Calculated properties

C1 Ge1 Si2 (C2/m, monoclinic) was studied in DFT (r2SCAN) (remark: doubtful: a label or description may not fit the structure that was computed), where its crystal density equals 3.589 g/cm³ and its ⟨dNN⟩ equals 2.101 Å.
Ge3 Pb1 Si1 Sn1 (Cm, monoclinic) (Cm order with 57% unlike pairs) was studied in WC (remark: doubtful: it includes the strain energy of another functional's geometry), where its formation energy per atom equals 0.17 eV per atom.
CrP2 (chromium phosphide) (P63/mmc, hexagonal) was studied in DFT (PBEsol) (remark: without LO-TO splitting), where its highest optical phonon frequency at Γ equals 600 cm-1.
Au1 Sb2 Si4 (C2/m, monoclinic) was studied in PET-OMAD-S (machine-learned potential), where its volume per atom equals 21.0 A^3/atom.
Within N12, Na2GaH5 (sodium gallium hydride) (P4/mmm, tetragonal) (on the lattice of Na2AlH5) is found to have a calculated smallest valence-to-conduction band gap at the same k-point of 0.885 eV.
Ag1 Br1 O1 Pb1 (P4/nmm, tetragonal) (at 2 GPa) was studied in DD-RSH-CAM, where its calculated smallest valence-to-conduction band gap at the same k-point equals 2.066 eV.
Within PET-OMAD-S (machine-learned potential), Cu7Tl (Fm-3m) is found to have a Voigt–Reuss–Hill shear modulus of 46.31 GPa, a Hill Young's modulus EH of 125.3 GPa, a single-crystal elastic constant C11 of 172.9 GPa, a single-crystal elastic constant C12 of 127.3 GPa, a single-crystal elastic constant C44 of 74.11 GPa and a νH of 0.353.
Within BEEF-vdW, Br1 I1 O4 Sr2 Y2 (P4mm, tetragonal) (remark: doubtful: it includes the strain energy of another functional's geometry) is found to have a formation energy per atom of -2.94 eV per atom.
Within DFT (LDA), MnH2 (manganese hydride) (I4/mmm, tetragonal) (remark: not the ground state) is found to have a magnetization M of 0.00 μ_B/atom.
Within HSE12s, the Co-Ni-Pt-Cu compound Co4NiPt4Cu (Cm, monoclinic) (at 4.5 GPa) is found to have a magnetization M of 1.08 μ_B/atom.
Within DFT (r2SCAN), Cl4 Rb2 S1 (I4/mmm, tetragonal) is found to have a calculated smallest valence-to-conduction band gap at the same k-point of 2.618 eV.
SrZrTi2O7 (strontium zirconium titanium oxide) (C2, monoclinic) was studied in MACE-MPA-0+D3(BJ) (machine-learned potential), where its Voigt–Reuss–Hill shear modulus equals 30.55 GPa, its Hill Young's modulus EH equals 82.94 GPa, its νH equals 0.357, its longitudinal sound speed in the polycrystalline material equals 5.947 km s⁻¹, its S-wave velocity of the polycrystalline material equals 2.802 km s⁻¹ and its θD from the mean sound velocity equals 380.7 K.
Ga4 Sb2 Se1 Sn1 (I-42m, tetragonal) was studied in DFT (r2SCAN), where its Voigt–Reuss–Hill shear modulus equals 30.91 GPa, its Hill Young's modulus EH equals 77.15 GPa, its single-crystal elastic constant C11 equals 79.58 GPa, its single-crystal elastic constant C12 equals 37.99 GPa and its single-crystal elastic constant C13 equals 35.92 GPa.
Ca3Ir2O6 (calcium iridium oxide) (R-3c, rhombohedral) was studied in DFT (PBEsol), where its average electron effective mass equals 1.32 m_e.
the Ta-Pt compound Ta2Pt (I4/mcm, tetragonal) was studied in SOGGA, where its volume per atom equals 17.2 A^3/atom.
Within GAM, SnSi5 (tin silicide) (R32, rhombohedral) (on the lattice of GeSi5) is found to have a calculated band-gap energy of 0.53 eV.
Within r2SCAN+D3(BJ), HfO3 (Cmcm) (-1% biaxial strain in the (010) plane) (remark: doubtful) is found to have a harmonic mean of the directional hole effective masses of 3.339 m_e.
Hg4 Mg1 S1 Te4 (I-4m2, tetragonal) was studied in SevenNet-l3i5 (machine-learned potential), where its volume per atom equals 34.4 A^3/atom.
Within hybrid DFT (HSE06), F5 H1 Hf1 K2 (Amm2, orthorhombic) is found to have a calculated smallest valence-to-conduction band gap at the same k-point of 6.705 eV and a median photon energy hν for optical transitions of 14.03 eV.
Within r2SCAN+rVV10, Mo2IrO6 (molybdenum iridium oxide) (P-3m1, trigonal) (remark: not the ground state; doubtful: it includes the strain energy of another functional's geometry) is found to have a formation energy per atom of -1.55 eV per atom.
Within DFT (PBEsol), TbMn4Au (F-43m) (remark: not the ground state) is found to have a magnetization M of 2.15 μ_B/atom.
GeC (P3m1) (at 4 GPa) was studied in DFT (PBEsol), where its average electron effective mass equals 0.46 m_e.
Within HSEsol, Be2 Hg2 Se1 Te3 (P3m1, trigonal) is found to have a calculated smallest valence-to-conduction band gap at the same k-point of 0.375 eV.
CsGaSe3 (Cc) was studied in DFT (r2SCAN), where its volume per atom equals 34.2 A^3/atom. Measurements on CsGaSe3 (P21/c) find a volume of 32.34 Å³/atom (diffraction).